Computed values

- Heusler InAu<sub>2</sub>Yb: SevenNet-l3i5 (machine-learned potential) volume 22 A^3/atom [expt.: volume 20.18 Å³/atom (diffraction)]
- PbNi2O3 [Cmmm], at 6 GPa: DFT (PBEsol) (remark: doubtful) volume 12 A^3/atom
- Sr2HfNbO6 [P4/mmm]: DFT (PBE) volume 14 A^3/atom
- calcium titanium lead oxide Ca<sub>2</sub>TiPbO<sub>6</sub> [P4/mmm]: SevenNet-0 (machine-learned potential) volume 14 A^3/atom